| compound | space group | system | measured | theory | remark | result |
|---|---|---|---|---|---|---|
| IGZO | P2/m, no. 10 | interstitial N, Ga and Zn ordered in rows, charge +1, spin 1, about Cs symmetry, nucleus: O with 2 Ga at 1.87 to 2.06 Å and 2 Zn at 1.98 to 1.99 Å, 3.57 Å from the atom with the most spin | - | HSE06 | this charge is never the stable one | local p-channel spin population (PAW-sphere projection) 0.013 electrons |
| elementary step Al(N(CH3)2)3* + IrCl(CO)3* → Al(N(CH3)2)3Cl* + Ir(CO)3* on IrAl(110) with mixed Al/Ir termination | - | - | - | rev-vdW-DF2 | this method puts whole depositions too far uphill | surface reaction energy ΔE, each adsorbate in its own cell -0.47 eV |
| β-Si3N4(0001) terminated with 6.0 OH nm⁻² and 6.0 NH nm⁻² | - | ordered monolayer of the aminosilane C22H49NSi (O-H* + R-SiMe2(NMe2) → O-SiMe2R* + HNMe2, R = octadecyl), coverage 2 molecules nm⁻², 1 per surface cell | - | rev-vdW-DF2 | this kind of calculation missed its lab check; such changes were mostly too negative | coating-induced vacuum level shift without band bending -1.06 eV |
| H grain-boundary diffusion in fcc Ag along the Σ5 (310)[001] symmetric tilt boundary | - | - | - | r2SCAN | this method missed its lab check | energy of substitutional H relative to the lowest-energy H configuration there 0.46 eV; energy of interstitial H above the most favourable H configuration there 0.00 eV |
| Co(0001) (clean surface) | - | MoO2Cl2 adsorbed, 0.84 nm² periodic slab model | - | r²SCAN+rVV10 | - | molecular adsorption energy (negative if bound) -2.76 eV |
| H at the Σ3 (112)[1-10] symmetric tilt grain boundary in fcc Cu | - | one solute atom per 0.63 nm² | - | r2SCAN | only its sign was checked against measurements | Rice-Wang change in cleavage work per impurity atom (negative when embrittling), impurity at its minimum-energy site on either cleaved surface -0.74 eV; change in ideal work of separation per area, solute in its most stable free-surface site on either side -0.19 J m-2 |
| In | I4/mmm | cleavage on the (110) plane, body-centred tetragonal structure, cut between atomic planes 2.28 Å apart | - | r2SCAN | in r2SCAN the structure is unstable, or nearly so, even before it's strained | cleavage stress σ at an opening of 1.4 Å (unrelaxed) 3.26 GPa; cleavage stress σ at an opening of 1.9 Å (unrelaxed) 2.17 GPa; cleavage stress σ at an opening of 2.6 Å (unrelaxed) 1.08 GPa; cleavage stress σ at an opening of 3.6 Å (unrelaxed) 0.35 GPa |
| a-InZnO (In:Zn = 1:2) | - | Zn atom (neighbours O at 1.98, 1.99, 2.03, 2.07 and 2.20 Å; nearest metal Zn at 2.78 Å; 4.38 Å from the defect) at interstitial H (charge 0; as H on metal; nearest metals Zn at 1.7 Å, Zn at 1.8 Å, Zn at 2.5 Å, Zn at 3.1 Å and In at 3.3 Å) | - | LAK on r²SCAN geometries | a learned potential made the glass; the structure isn't a minimum in HSE06; the isotropic part lacks core polarization; this form is never the stable one in HSE06 | Fermi contact term a_iso for ⁶⁷Zn -11.2 MHz; principal ⁶⁷Zn hyperfine coupling constant of smallest magnitude -6.5 MHz; ⁶⁷Zn hyperfine principal value (intermediate in magnitude) -10.8 MHz; ⁶⁷Zn HFC tensor principal value of greatest magnitude -16.4 MHz |
| a proton bound to O at the 180° domain wall on (11-20) in R3c LiNbO3 | - | the Y wall, charge +1, defect at (0.625, 0.875, 0.25) of the non-polar parent's rhombohedral cell, one defect per 82 Å² of wall | - | PBEsol on r²SCAN+rVV10 geometries | not checked against measurements | domain-wall motion barrier without the defect, for the same wall area 0.172 eV |
| NF3 on pristine cubic (bixbyite) In2O3(111) | - | non-dissociative adsorption, θ = 0.56 nm⁻² | - | HSE06-D3//r²SCAN+rVV10 | not checked against measurements; at best metastable, as a reacted form is lower in r2SCAN+rVV10 | ΔE_ads (negative means binding) -0.29 eV |
| gaseous Ru(OAc)⁺ | - | triplet, cation of: (acetato)ruthenium | - | PBE0-D3(BJ)//ωB97X-D3(BJ) | the singlet is spin-contaminated, so the true gap is probably about twice this | electronic energy difference (singlet minus triplet) 0.38 eV |
| solid In(dmap)2Cl | - | P-1 molecular solid, 2 f.u. in each primitive cell, hypothetical packing borrowed from the analogous gallium compound | - | rev-vdW-DF2 | - | closest intermolecular In···C contact 4.31 Å |
| CHCHCHCCH on Si-terminated CoSi2(111) | - | - | - | rev-vdW-DF2 | - | Bader charge on the adsorbate (net) -2.23 e; work function change upon adsorption at one adsorbate per 1.12 nm² -0.48 eV; ω_max of the adsorbate (harmonic) 3031 1/cm |
| the aqueous cleavage of the Si-O bond of Si(OH)3-OAl(OH)2(H2O) (a cluster model of a silicate of Al) by HF2⁻ | - | 3 further explicit waters, etchant at 1 mol/L, associative path | - | LC-ωPBE-D3(BJ)/SMD//B3LYP-D4 | this method missed its lab check; the metal has fewer neighbors than in many solids, so may react far more easily than its film; the metal may hold too few waters; forms with a further bridge, which can be much lower, were left out | ΔG‡ at 25 °C (maximum rise in G from the reactants or any prior minimum) 53.4 kJ mol⁻¹; log10 of the per-bond transition state theory rate in s⁻¹ at 25 °C in 1 M etchant 3.4 |
| alpha-beryllia | - | Ta replacing Be | - | HSE06 | spin-orbit coupling matters here, and is left out; less sure for a partly filled d or f shell; the host's gap may be too narrow | transition level ε(0/−) measured from the VBM 7.40 eV; transition level ε(0/−) measured down from the CBM 2.17 eV |
| YPd2Si2 | I4/mmm, no. 139 | r2SCAN-optimized geometry | - | LAK | - | average Fermi velocity 7.21 ×10⁵ m/s |
| cristobalite-like germanium diselenide | I-42d, no. 122 | interstitial P | - | r²SCAN+rVV10 with HSE06 band edges | a lower state may be missing; a further charge may be stable | highest stable charge state 1 e; lowest stable defect charge state -1 e |
| Kr–Au pair (neutral atoms, isolated) | - | lowest state identified, spin-unrestricted SCF | - | scalar-relativistic r²SCAN | - | difference between the numbers of majority- and minority-spin electrons at 0.35 Å 5; difference between the numbers of majority- and minority-spin electrons at 0.4 Å 3; difference between the numbers of majority- and minority-spin electrons at 0.45 Å 1; difference between the numbers of majority- and minority-spin electrons at 0.5 Å 1; difference between the numbers of majority- and minority-spin electrons at 0.6 Å 1; difference between the numbers of majority- and minority-spin electrons at 0.7 Å 1 |
| (101) surface of α-cristobalite SiO2 with a single-silanol density of 4.9 nm⁻² | - | Si atom (in C5H13O2Si; bonded to 2 O and C, and to O of the surface) of the adsorbed product of the step O-H* + Si(nPr)(OMe)3 → O-Si(nPr)(OMe)2* + MeOH, θ = 0.61 nm⁻² | - | HSE06 ΔSCF on r²SCAN+rVV10 geometries | not checked against measurements; the product may have lower forms | core-level Si 2p3/2 binding-energy shift (relative to Si bonded to 3 O and C in gaseous Si(nPr)(OMe)3) 0.82 eV |
| amorphous WO3 with an OH density of 4.1 nm⁻², as a model of native W oxide | - | HfCl4 adsorbed on a full inhibitor layer of (dimethylamino)trimethylsilane (bound by SiMe3(NMe2) + H* → SiC3H9* + C2H7N; 2.7 per nm²), less one molecule per cell,, 1.46 nm² periodic slab model | - | ωB97M-V//r²SCAN+rVV10 | not checked against measurements; one patch of a glass that a learned potential made | molecular adsorption energy (negative if bound) -1.27 eV |
| gas-phase ion-pair formation e⁻ + GaMe2(hfac) → GaMe2⁺ + hfac⁻ + e⁻ | - | hfac: hexafluoroacetylacetonato | - | B2GP-PLYP-D3(BJ)//ωB97X-D3(BJ) | not checked against measurements | thermochemical onset at 0 K 6.85 eV |
| hydroxylated wurtzite ZnO(0001), with 5.6 bridging OH per nm² | - | band of the bend of OH bonded to three Zn (the higher in wavenumber of 2 such; 9 modes per cell), 1.1 nm² cell | - | r²SCAN+rVV10 | such values missed their lab check in r2SCAN+rVV10; the slab has an unscreened polarization field | minimum harmonic wavenumber among the band's modes 545 1/cm; highest harmonic frequency in the band 596 1/cm |
| dissociation of adsorbed IrH(PF3)3 into adsorbed Ir(PF3)3 and an adsorbed H atom on Si-terminated IrSi(011) (axes b < a < c) | - | - | - | optB88-vdW//rev-vdW-DF2 | this method puts whole depositions too far uphill | surface reaction energy ΔE, each adsorbate in its own cell -0.32 eV |
| Heusler ScCu2In | Fm-3m | - | a = 6.362 Å (diffraction) | PBEsol | - | lattice parameter a 6.317 Å |